Simulation summary

| crystal | space group | system | experiment | theory | remark | result |
|---|---|---|---|---|---|---|
| HgLiFrSe2(100) surface | No. 119 | 4.4 Å thick film | - | r2SCAN meta-GGA | - | E_vac − E_VBM 5.0 eV |
| Mo2WTa2 | No. 42 | - | - | r2SCAN meta-GGA | - | near-Fermi-level density of states (DOS, window half-width ≈ 0.2 eV) 0.558 states/eV per atom |
| Al2Cu4Sr3 | No. 12 | yttrium dopant on a strontium site (15-fold site), substituted fraction x = 1/9 | - | r2SCAN meta-GGA | - | substitution energy -0.4 eV |
| ordered In0.75Ga0.25Sb | No. 8 | sulfur dopant on an antimony site (site 6 of 8), substituted fraction x = 1/24 | - | HSE06 hybrid DFT | doubtful | substitution energy 0.0 eV |
| ordered In0.5Ga0.5Te | No. 164 | - | - | HSE06+D3 | - | calculated direct band gap 1.024 eV |
| CuInSb | No. 216 | - | - | r2SCAN meta-GGA | - | calculated band-gap energy 0.0 eV |
| delafossite CoPdO2 | No. 166 | nickel dopant on a cobalt site, substituted fraction x = 1/7 | - | GGA-PBEsol | - | near-Fermi-level density of states (DOS, window half-width ≈ 0.4 eV) 0.377 states/eV per atom; spin polarization P close to the Fermi level 12.92 %; total magnetic moment per cell 1.073 μB; largest local magnetic moment (spin contribution) 0.615 μB |
| CdCu2SiS4 | No. 31 | platinum dopant on a cadmium site, substituted fraction x = 1/4 | - | r2SCAN+rVV10 | - | substitution energy 2.3 eV |
| ordered Cs0.2K0.8H(010) surface | No. 12 | 8.1 Å thick film | - | r2SCAN meta-GGA | - | surface energy σ 0.3 J/m^2 |
| CdFrCl3 | No. 221 | lithium dopant on a cadmium site, substituted fraction x = 1/8 | - | GGA-PBEsol | - | largest local magnetic moment (spin contribution) 0.043 μB |
| RhCu2Al4 | Cmmm | neutral Al-on-Rh antisite, 42-atom cell | - | vdW-DF | - | near-Fermi-level density of states (DOS, window half-width ≈ 0.4 eV) 0.204 states/eV per atom |
| Sc4C2SbP | No. 187 | bismuth dopant on an antimony site, substituted fraction x = 1/4 | - | GGA-PBEsol | - | near-Fermi-level density of states (DOS, window half-width ≈ 0.4 eV) 0.262 states/eV per atom |
| Al2BAs3 | No. 119 | zinc dopant on a boron site, substituted fraction x = 1/5 | - | HSE06 hybrid DFT | - | calculated width of the largest electronic gap close to E_F 1.742 eV; calculated energy of the lowest unoccupied state relative to the highest occupied state 0.000 eV |
| InAuAgBSe4 | No. 82 | - | - | r2SCAN meta-GGA | - | density ρ 6.657 g/cm^3; mean nearest-neighbour (NN) spacing 2.289 Å; length of lattice vector a 5.899 Å; unit cell dimension c 10.70 Å; average distance d_avg from Ag to the 4 nearest atoms 2.695 Å; average distance d_avg from Au to the 4 nearest atoms 2.595 Å |
| rhombohedral double perovskite TaBiBa2O6 | - | zirconium dopant on a tantalum site, substituted fraction x = 1/4 | - | DFT-LDA | doubtful | total magnetic moment per cell 0.394 μB; largest local magnetic moment (spin contribution) 0.026 μB |
| NiBa2P | No. 160 | - | - | r2SCAN meta-GGA | - | length of lattice vector a 4.179 Å; unit cell dimension c 26.16 Å |
| TiTa2Sr3O9 | No. 164 | - | - | HISS | - | near-Fermi-level density of states (DOS, window half-width ≈ 0.4 eV) 0.187 states/eV per atom; Voigt–Reuss–Hill shear modulus 103.3 GPa; VRH-averaged elastic modulus E 264.8 GPa; elastic stiffness constant C11 331.9 GPa; elastic stiffness constant C12 124.9 GPa; elastic stiffness constant C13 147.4 GPa |
| RhAgRb2Cl6(110) surface | No. 225 | 7.0 Å thick film | - | HSE06 hybrid DFT | - | calculated direct band gap 2.299 eV |
| calcium metavanadate | No. 12 | titanium dopant on a vanadium site, substituted fraction x = 1/6 | - | GGA-PBEsol | - | total magnetic moment per cell 1 μB; largest local magnetic moment (spin contribution) 0.380 μB |
| Co3YLa7 | No. 143 | - | - | HSE06 hybrid DFT | - | near-Fermi-level density of states (DOS, window half-width ≈ 0.4 eV) 0.898 states/eV per atom |
| Pd5ScS | No. 123 | neutral sulfur monovacancy, relative to the pure elements, supercell of 28 atoms | - | PET-OMAD-S (machine-learned potential) | - | defect formation enthalpy ΔH_f 1.8 eV |
| TbRbS2 | No. 166 | - | volume 27.48 Å³/atom (293 K, diffraction) | GGA-PBEsol | - | volume 27 Å³ per atom |
| BaPd2Ga | P63/mmc | (10-10) surface, 11.4 Å film | - | mBEEF | doubtful: it includes the strain energy of another functional's geometry | surface energy σ 1.0 J/m^2 |
| BaNiGa2 | Cmcm | Fe substituting for Ni, 1 in 8 | - | r2SCAN+rVV10 | doubtful: it includes the strain energy of another functional's geometry | substitution energy 1.2 eV |
| ordered CdSe0.625Te0.375 | No. 156 | neutral tellurium monovacancy (site 1 of 3), 48-atom host supercell | - | HSE06 hybrid DFT | - | calculated width of the largest electronic gap close to E_F 0.884 eV; calculated energy of the lowest unoccupied state relative to the highest occupied state 0.884 eV |
| Mo3TiZr2N6 | No. 149 | neutral molybdenum monovacancy (site 2 of 3), 36-atom host supercell | - | r2SCAN meta-GGA | - | near-Fermi-level density of states (DOS, window half-width ≈ 0.4 eV) 0.357 states/eV per atom |
| Sn2Rh2Sr(101) surface | No. 139 | 4.1 Å thick film | - | r2SCAN meta-GGA | - | surface energy σ 1.1 J/m^2 |
| CdPdLa | No. 157 | neutral cadmium-on-lanthanum antisite defect, relative to the pure elements, supercell of 27 atoms | - | GGA-PBEsol | - | defect formation enthalpy ΔH_f 1.5 eV |
| copper aluminate spinel | - | iridium dopant on an aluminum site, with 25% iridium | - | HSE06 hybrid DFT | - | total magnetic moment per cell 2 μB; largest local magnetic moment (spin contribution) 0.530 μB |
| hafnium trisulfide | No. 11 | - | a = 5.114, b = 3.608, c = 8.974 Å (monoclinic ZrSe3-type, powder XRD, on the paper's own axes) | r2SCAN+rVV10 | - | length of lattice vector a 5.105 Å; lattice constant b 3.596 Å; unit cell dimension c 8.984 Å |
| Al6Ge5 | No. 167 | silver dopant on a germanium site (6-fold site), substituted fraction x = 1/20 | - | GGA-PBEsol | doubtful | substitution energy 0.9 eV |
| AlFe2LaO6(100) surface | No. 44 | 11.1 Å thick film | - | HSE03 | - | E_vac − E_VBM 6.4 eV |